Computed values

| Compound | Space group | Case | lab value | Functional | Remark | Mean atomic volume [A^3/atom] |
|---|---|---|---|---|---|---|
| AuScY | I4mm | - | - | r²SCAN | - | 24.3 |
| Ag2B | Immm | - | - | r2SCAN-L | - | 14.9 |
| V2MnRu3 | P4/mmm | - | - | HSE06 | not the ground state | 13.6 |
| Ir4Mg3Ta | P4/mmm | - | - | SevenNet-0 (machine-learned potential) | - | 15.8 |
| Sc4SeTe5 | R-3m | - | - | LDA | - | 26.6 |
| chalcopyrite MgSiN2 | I-42d | at 10 GPa | - | GGA-PBEsol | - | 10.1 |
| LaPPd | P63/mmc | - | - | PET-OMat-S (machine-learned potential) | - | 21.2 |
| S2Se4Ti3 | P3m1 | -1% biaxial strain parallel to (0001) | - | HSE06+D3(BJ) | - | 19.2 |
| scheelite SrWO4 | I41/a | - | - | WC | - | 14.4 |
| Hf2Mo3Pt | R-3m | - | - | PET-OMAD-S (machine-learned potential) | - | 17.3 |
| AsCaFMgO4 | C2/c | at 12 gigapascals | AsCaFMgO4 (C2/c) at ambient pressure: volume 12.11 Å³/atom (diffraction) | r²SCAN | - | 10.9 |
| LaYPtRh | Amm2 | - | - | GGA-PBEsol | - | 22.2 |
| MoNb2 | Cmcm | - | - | HSE06 | - | 16.9 |
| Ga3PAs2 | I-4m2 | - | - | WC | - | 22.2 |
| MgPSe | Pmn21 | - | - | vdW-DF2 | - | 23.0 |
| 15R-zinc monosulfide | - | - | volume 19.85 Å³/atom (15-layer polytype, diffraction) | PET-OMAD-S (machine-learned potential) | - | 19.2 |
| Ba2ClO3Sc | P4/nmm | - | - | r2SCAN+D3(BJ)-ATM | - | 18.6 |
| TiMo2Si2C5 | R3m | - | - | r²SCAN | - | 11.8 |
| AgLaSn | P63mc | - | - | r²SCAN | - | 26.8 |
| Ag2H6Sn | P-3m1 | - | - | r²SCAN | - | 13.6 |
| Sc2NO | R-3m | - | - | GGA-PBEsol | - | 10.9 |
| ScMo5 | Cmmm | - | - | vdW-DF | - | 16.9 |
| Br5Cs2MoO | I4mm | -1.5% biaxial strain parallel to (001) | - | HSE06 | - | 35.6 |
| CuC2NH2Br | P-1 | - | volume 13.89 Å³/atom (120 K, diffraction) | rev-vdW-DF2 | - | 13.6 |